Simulation summary

According to r2SCAN meta-GGA, hexagonal MgYCu2 (space group P6_3/mmc, no. 194) (at a pressure of 5 GPa) has a D(E) averaged from about 0.2 eV below to about 0.2 eV above E_F of 0.687 states/eV per atom.
According to r2SCAN meta-GGA, cubic Pd3PtCu4 (space group Im-3m, no. 229) has a D(E) averaged from about 0.4 eV below to about 0.4 eV above E_F of 1.060 states/eV per atom.
At the r2SCAN meta-GGA level, Pt4Ni3 (space group R3) (no spin) shows a calculated energy band gap of 0.0 eV.
According to SevenNet-0 (machine-learned potential), monoclinic YCu2BiO2Se2 (space group Cm, no. 8) has a polycrystalline transverse sound velocity of 1.788 km s⁻¹ and a Debye temperature derived from elastic moduli of 232.6 K.
At the GGA-PBEsol level, MnAgGa2 (space group P4/mmm) shows an average volume per atom of 14 A^3/atom.
At the HSE06+D3(BJ) level, triclinic C2F6Hg2O6S2 (space group P-1, no. 2) (at a pressure of 1.5 GPa) (remark: doubtful) shows an electron band mass of 5.08 m₀.
According to PET-MAD-S 1.6 (machine-learned potential), trigonal BaVAsO6 (space group P312, no. 149) (remark: without LO-TO splitting) has an ω_max(Γ) of 730 1/cm.
At the MACE-MPA-0 (machine-learned potential) level, Mn2Fe5Pd (space group P4mm) shows a frequency of the lowest Γ-point optical mode (negative values denote imaginary frequencies) of 84.42 1/cm.
At the optPBE-vdW level, orthorhombic PtFeCo6 (space group Cmmm, no. 65) shows a formation energy of 0.0 eV/atom.
According to WC, RuPtNiAl (space group F-43m) has an average Fermi velocity of 1.651 10⁵ m/s.
According to vdW-DF-cx, tetragonal Lu2IrCo (space group P4/mmm, no. 123) (at a pressure of 10 GPa) (remark: doubtful: the k-mesh, or the interpolation on it, may be too coarse) has a D(E) averaged from about 0.2 eV below to about 0.2 eV above E_F of 0.429 states/eV per atom.
According to r2SCAN meta-GGA, Na2MgIBr3 (space group Immm) (at 1.5 GPa) has a length of lattice vector a of 5.161 Å, a b-axis lattice constant of 5.678 Å, a c of 14.54 Å, a D_calc of 3.404 g/cc, a mean NN distance of 2.654 Å and an average of the 9 shortest interatomic distances from the Na site of 3.520 Å.
At the rMGGAC level, monoclinic ZrMoSn2S8 (space group C2/m, no. 12) (ε_[100] = +2.4%, uniaxial) shows a D(E) averaged from about 0.4 eV below to about 0.4 eV above E_F of 0.434 states/eV per atom.
At the SCAN+rVV10 level, rhombohedral BaNbP2 (space group R-3m, no. 166) shows a calculated energy band gap of 0.0 eV.
At the DFT-LDA level, NpNi2Ge2 (space group P4/mmm) shows a net magnetic moment μ of 0.0 μ_B/atom.
According to rVV10, C4H10N2O4 (space group P212121) (-0.5% biaxial strain in the (001) plane) has a calculated lowest direct band-gap energy E_dir of 4.734 eV. Measurements on unstrained C4H10N2O4 (P212121) find an optical gap of 5.1 eV (single crystal, UV-vis absorbance and diffuse reflectance edge).
At the HSE06 hybrid DFT level, NaUO4 (space group R-3m) shows a formation energy of -2.5 eV/atom.
At the HSE06 hybrid DFT level, hexagonal Hf3C2Sb (space group P6_3/mmc, no. 194) (biaxial ε_∥ = +1.5%, (0001) plane) shows a calculated energy band gap of 0.0 eV.
According to TASK, triclinic CuBiW2O8 (space group P1, no. 1) (at a pressure of 5 GPa) has a calculated energy band gap of 1.0 eV. Measurements on CuBiW2O8 (P1) at ambient pressure find a band gap of 1.97 eV (powder, band-edge photoluminescence).
At the HSE06+D3 level, C3H3BrN2O3 (space group P21/m) (at 2 GPa) shows a calculated energy band gap of 4.1 eV.
According to GGA-PBEsol, rhombohedral Pb2Zn2STe3 (space group R3m, no. 160) has a formation energy of -0.2 eV/atom.
According to TM, cubic ZnIr2Ge (space group Fm-3m, no. 225) has a formation energy of -0.3 eV/atom.
According to HSE06 hybrid DFT, rhombohedral strontium orthovanadate (Sr3V2O8) (space group R-3m, no. 166) (biaxial ε_∥ = +1%, (10-10) plane) has an average volume per atom of 14 A^3/atom. In experiments on unstrained Sr3V2O8 (R-3m), the volume is 14.10 Å³/atom (diffraction).
According to HSE06 hybrid DFT, tetragonal Rb3NiO2 (space group P4_2/mnm, no. 136) has a net magnetic moment μ of 0.2 μ_B/atom.